Al$_5$As$_6$Ga (#25), -3% (001) biaxial strain by PET-OMat-S+D3(BJ) (machine-learned potential) → energy relative to the unstrained cell 14.43 meV/atom, mean in-plane stress, positive in tension -3.515 GPa
CuF$_6$FeNa$_2$ (#14) by r2SCAN meta-GGA → largest spin moment on one atom 3.930 μB
hexagonal Rb3Sb (P63/mmc), -3% uniaxial strain along [1-100] by revPBE+D3 (remark: without LO-TO splitting) → highest zone-center phonon frequency 90 cm-1
CrB (Cmcm), -1% uniaxial strain along [010] by r2SCAN meta-GGA (remark: without LO-TO splitting) → highest zone-center phonon frequency 836 cm-1
Ag$_5$I$_2$N (#166) by DFT (PBE) → density of states within about 0.2 eV of the Fermi level 0.186 states/eV per atom
I$_2$OSr$_2$ (#72), +1% (100) biaxial strain by DFT (PBE) → energy relative to the unstrained cell 0.695 meV/atom, mean in-plane stress, positive in tension 0.334 GPa
aluminum niobate (#115), at a pressure of 2 GPa by HSE06@PBE → theoretical band gap 4.3 eV
O$_6$SnSr$_2$Ti (#83) by DFT (PBE) → formation energy -2.7 eV/atom
AsBaFZn (#129) by LAK → volume 22 Å³/atom
C$_2$Nb$_3$W (#8), ε = +1% along [001], all other strain components zero by SCAN → theoretical band gap 0.0 eV
hexagonal InGaO3 (P63/mmc), +3% uniaxial strain along [0001], other dimensions held by DFT (PBE) → mean electron effective mass 0.15 m_e
Cd$_3$In$_2$O$_6$ (#160) by MACE-MPA-0 (machine-learned potential) → volume 16 Å³/atom
Co3Ni3Cd2C2 (P4mm), +1.5% biaxial strain in the (110) plane by TPSS → net magnetic moment 0.2 μB/atom
Ge$_3$N$_8$Si$_3$ (#44) by PBE+D3 → hole mass (harmonic mean over directions) 0.742 m_e
Tl8C4Te2SeS (R3m), -2% biaxial strain in the (11-20) plane by r2SCAN meta-GGA → volume 25 Å³/atom
CuGaO2 (R3m), at 3 GPa by WC → volume 12 Å³/atom; vs measured: CuGaO2 (R-3m) at ambient pressure: volume 11.32 Å³/atom (diffraction)
CsGa$_7$ (#166) by DFT (PBEsol) → volume 23 Å³/atom; vs measured: volume 22.97 Å³/atom (diffraction)
AlAs$_2$B (#164) by PBE+D4 → density of states within about 0.2 eV of the Fermi level 0.338 states/eV per atom
Cr$_2$LaO$_6$Y (#146) by DFT (PBE) → volume 12 Å³/atom
clinopyroxene magnesium metagermanate by DFT (PBE) → formation energy -2.1 eV/atom; vs measured: MgGeO3 (phase not stated): formation enthalpy -1208.3 kJ/mol (298 K)
lanthanum ferrite (#167), spin-unpolarized by MS2 → density of states within about 0.2 eV of the Fermi level 1.116 states/eV per atom
Pb$_4$SSe$_2$Te (#25), -1.5% (001) biaxial strain by rev-vdW-DF2 → energy relative to the unstrained cell 4.833 meV/atom, mean in-plane stress, positive in tension -1.741 GPa
WMo2S6 (Cm), +3% biaxial strain in the (001) plane by PBE+D3(BJ) → volume 18 Å³/atom
C$_2$NbSi (#115), 67% unlike-species pairs, Pm ordering by PET-OMat-S (machine-learned potential) → volume 12 Å³/atom
zirconium digermanide (#70) by DFT (PBEsol) → density of states within about 0.2 eV of the Fermi level 0.333 states/eV per atom
tetragonal LLTO (LaLiO$_6$Ti$_2$) by DFT (PBE) → density 4.753 g/cm³, mean distance to the nearest neighbour 2.089 Å, lattice constant a 3.873 Å, lattice constant c 7.863 Å, mean distance from the Li site to its 12 nearest neighbours 2.809 Å
Mo$_2$N$_6$WZr$_3$ (#156), at a pressure of 10 GPa by PET-MAD-S 1.6 (machine-learned potential) → volume 11 Å³/atom
O$_9$Pb$_3$Sn$_2$Zr (#25), +1% (001) biaxial strain by r2SCAN meta-GGA → theoretical smallest direct gap 2.678 eV
Ag$_5$CuGe$_2$ (#25), fixed Ag$_5$CuSn$_2$ cell by r2SCAN meta-GGA → density of states within about 0.2 eV of the Fermi level 0.276 states/eV per atom
Mo3ReS5Se3 (P3m1) by DFT (PBE) → density of states within about 0.4 eV of the Fermi level 0.245 states/eV per atom, spin polarisation near the Fermi level 22.18 %, largest spin moment on one atom 0.481 μB
Al$_2$NP (#160) by PET-OMat-S+D3(BJ) (machine-learned potential) → bulk modulus 117 GPa
cadmium pyrotantalate (#227), uniaxial [110] strain of +2% by HSE06@PBE → theoretical band gap 3.6 eV; vs measured: unstrained Cd2Ta2O7 (Fd-3m): band gap 3.35 eV